{"compound": "Al7P4SbAs2", "space_group": "P1, #1", "method": "PET-MAD-S 1.6 (machine-learned potential)", "bulk modulus [GPa]": 70}
{"compound": "FrLuS2", "space_group": "P63/mmc", "method": "DFT-PBEsol", "bulk modulus [GPa]": 48}
{"compound": "PbHgSn2Se4", "space_group": "Cccm", "method": "PET-OMAD-S (machine-learned potential)", "bulk modulus [GPa]": 57}
{"compound": "YZrHCl", "space_group": "R3m", "method": "PET-MAD-S 1.6 (machine-learned potential)", "bulk modulus [GPa]": 66}
{"compound": "YAgAl", "space_group": "P-62m, #189", "method": "PET-MAD-S 1.6 (machine-learned potential)", "bulk modulus [GPa]": 75}
{"compound": "1T-ZrS2", "method": "rVV10", "bulk modulus [GPa]": 39, "measured": "bulk modulus 32.7 GPa (powder, synchrotron XRD without pressure medium)"}
{"compound": "La12PdAuIn4", "space_group": "P-62m, #189", "method": "HISS", "bulk modulus [GPa]": 37}
{"compound": "V5Cr4Ni", "space_group": "P4/mmm, #123", "method": "PET-OMat-S (machine-learned potential)", "bulk modulus [GPa]": 201}
{"compound": "CaScPt2Al", "space_group": "I-4m2, #119", "method": "PET-MAD-S 1.6 (machine-learned potential)", "bulk modulus [GPa]": 93}
{"compound": "ZrTiAg", "space_group": "I4mm", "method": "EAM (force field)", "bulk modulus [GPa]": 103}
{"compound": "TiTaMo2", "space_group": "Cmcm, #63", "method": "DFT-PBEsol", "bulk modulus [GPa]": 214}
{"compound": "Mg6AgAl", "space_group": "I4/mmm, #139", "method": "DFT-PBEsol", "bulk modulus [GPa]": 45}
{"compound": "Mg2Cd2PdPtCu6", "space_group": "R3m", "method": "PET-OMat-S (machine-learned potential)", "bulk modulus [GPa]": 108}
{"compound": "ScBi3S6", "space_group": "R-3, #148", "method": "DFT (LDA)", "bulk modulus [GPa]": 61}
{"compound": "Hf2ZrIr9", "space_group": "P4/mmm, #123", "method": "DFT-PBEsol", "bulk modulus [GPa]": 304}
{"compound": "Mg5Zn2O7", "space_group": "Immm", "method": "DFT-PBEsol", "bulk modulus [GPa]": 165}
{"compound": "ordered Si1.5Ge0.5C", "space_group": "Cmc21, #36", "method": "DFT-PBEsol", "bulk modulus [GPa]": 157}
{"compound": "Sc5SiSe5", "space_group": "C2/m", "method": "MACE-MPA-0 (machine-learned potential)", "bulk modulus [GPa]": 61}
{"compound": "BaPtAuBi2", "space_group": "P21/m, #11", "method": "DFT-PBEsol", "bulk modulus [GPa]": 73}
{"compound": "Ca4AlSn3", "space_group": "I4/mcm", "method": "PET-OMat-S (machine-learned potential)", "bulk modulus [GPa]": 38}
{"compound": "ordered Cd0.6Zn0.4Se0.2Te0.8", "space_group": "I-4m2, #119", "method": "MACE-MPA-0 (machine-learned potential)", "bulk modulus [GPa]": 40}
{"compound": "HfPt7", "space_group": "I4/mmm", "method": "DFT-PBEsol", "bulk modulus [GPa]": 267}
{"compound": "SrMgZn2", "space_group": "R-3m", "method": "MACE-MPA-0 (machine-learned potential)", "bulk modulus [GPa]": 31}
{"compound": "Zr3NbC2N2", "space_group": "R-3m, #166", "method": "MACE-MPA-0 (machine-learned potential)", "bulk modulus [GPa]": 274}
{"compound": "Al3Ga2N3As2", "space_group": "C2, #5", "method": "PET-OMat-S+D3(BJ) (machine-learned potential)", "bulk modulus [GPa]": 119}
{"compound": "ordered MnAlSi0.25Ge0.75", "space_group": "I4mm, #107", "method": "PET-OMat-S (machine-learned potential)", "bulk modulus [GPa]": 122}
{"compound": "Zr2S3Se", "space_group": "Pmn21", "method": "PET-MAD-S 1.6+D3(BJ) (machine-learned potential)", "bulk modulus [GPa]": 35}
{"compound": "ordered CdS0.5Te0.25Se0.25", "space_group": "I-4, #82", "method": "DFT (r2SCAN)", "bulk modulus [GPa]": 53}
{"compound": "Pd2CuIn4", "space_group": "R-3m, #166", "method": "DFT-PBEsol", "bulk modulus [GPa]": 88}
{"compound": "Ba2SrCu3As3", "space_group": "R32, #155", "method": "PET-MAD-S 1.6 (machine-learned potential)", "bulk modulus [GPa]": 57}
{"compound": "Ag2HgSiOTeSe2", "space_group": "Cm, #8", "method": "SevenNet-0 (machine-learned potential)", "bulk modulus [GPa]": 27}
{"compound": "ordered Ba2SrAl0.5Ga0.5O", "space_group": "I4/mmm, #139", "method": "vdW-DF3-opt1", "bulk modulus [GPa]": 39}